Simulation summary

We ran rVV10 on TiVPt2Se8 [P2/m] and found that its ΔH_f is -0.53 eV/atom.
When ordered In0.25Al0.75As0.25Sb0.75 [P3m1] is calculated with PET-OMat-S (machine-learned potential) (remark: without LO-TO splitting), the highest Γ-point phonon frequency is 337 1/cm.
We ran HISS on CuPtNiGa [P4/nmm] and found that its volume is 12.7 Å^3/atom.
When Ti3Au3Zn3Al2Ga [P-1] is calculated with PBEsol, the density of electronic states g(E) within roughly 0.4 eV on either side of the Fermi level is 0.591 states/eV per atom.
When CoNi3Se2S2 [Cmm2] is calculated with PBEsol, the calculated band-gap energy is 0.00 eV.
We ran HSE06 on Cu2Te2Se [C2/m] (same cell size and shape as Ag2Te2Se) and found that its density of electronic states g(E) within roughly 0.2 eV on either side of the Fermi level is 0.537 states/eV per atom.
We ran PBEsol on Co2Pt intermetallic [C2/m] (up-up-down-down magnetic structure) and found that its calculated band-gap energy is 0.00 eV.
When Ni8N (nickel nitride) [Fm-3m] is calculated with PBEsol+DMFT, the calculated band-gap energy is 0.00 eV.
When GeCPb6 [Cmm2] is calculated with r2SCAN, the density is 7.884 g/cc, the avg. NN distance r_NN is 2.587 Å, the cell parameter a is 3.281 Å, the b lattice parameter is 13.56 Å, the length of lattice vector c is 12.58 Å and the mean first-shell distance at the Pb site is 3.078 Å.
When Hg4Mg2SeTe5 [Cm] is calculated with r2SCAN, the electron effective mass is 0.04 m0.
We ran r2SCAN on fcc NpH2 ((001)-plane biaxial strain: +0.8%) (remark: not the ground state; doubtful: the cells may be in different spin or electronic states, so their differences needn't come from the stated change) and found that its E(ε) − E(0) is -1.598 meV atom⁻¹ and its average in-plane stress (σ_xx + σ_yy)/2 (tensile > 0) is -0.181 GPa.
In the lab, CsYCdSe3 (Cmcm) shows a volume of 30.91 Å³/atom (153 K, diffraction). When CsYCdSe3 (cesium yttrium cadmium selenide) [Cmcm] is calculated with PBEsol, the volume is 30.6 Å^3/atom.
When SnHg3S4 (tin mercury sulfide) [P-43m] (+2% biaxial (001) strain at constant perpendicular cell length) is calculated with LDA (remark: doubtful), the harmonic mean of the directional hole effective masses is 0.999 m0.
When ordered Ag2Si0.5Ge0.5S3 [Cm] (under 2 GPa) is calculated with LDA, the electron effective mass is 0.21 m0.
When Nb2CoCu intermetallic [I4/mmm] (uniaxial strain ∥ [110]: -3%) is calculated with r2SCAN, the volume is 14.2 Å^3/atom.
When ordered Ti0.8Zr0.2Se2 [P-3m1] (+2.25% shear deformation between [1-100] and [11-20]) is calculated with r²SCAN+D3(BJ), the avg. NN distance r_NN is 2.568 Å, the shortest Ti–neighbor distance in the first coordination shell is 2.547 Å and the largest Ti–ligand distance in the first coordination shell is 2.571 Å.
When Zr5Tl intermetallic [Amm2] is calculated with PET-OMat-S (machine-learned potential), the volume is 23.2 Å^3/atom.
We ran r²SCAN+rVV10 on Sc4Pd3In intermetallic [R-3m] and found that its density of electronic states g(E) within roughly 0.2 eV on either side of the Fermi level is 0.549 states/eV per atom.
We ran SCAN+rVV10 on Ti3Ni4Ge4 [Immm] (at 3 GPa) and found that its calculated band-gap energy is 0.00 eV.
Measurements on unstrained UGe2 (Cmmm) find a saturation moment per atom of 0.467 μB (low temperature). We ran PBEsol on UGe2 (uranium germanide) [Cmmm] ((100)-plane biaxial strain: +4.5%) and found that its magnetic moment per atom is 0.63 μB/atom.
When Mg4RuZn3 intermetallic [P4/mmm] is calculated with BEEF-vdW, the density of electronic states g(E) within roughly 0.2 eV on either side of the Fermi level is 0.431 states/eV per atom.
In the lab, C18H14O2S2 (P-1) shows a volume of 10.94 Å³/atom (293 K, diffraction). When C18H14O2S2 [P-1] is calculated with HSE06+D3, the volume is 10.6 Å^3/atom.
We ran PET-OMat-S (machine-learned potential) on Ti5Mo4 [P-3m1] and found that its bulk modulus K is 149 GPa.
We ran PBEsol on Sc4BSb2 [I4/mmm] (-1% biaxial strain in the (100) plane) and found that its calculated band-gap energy is 0.00 eV.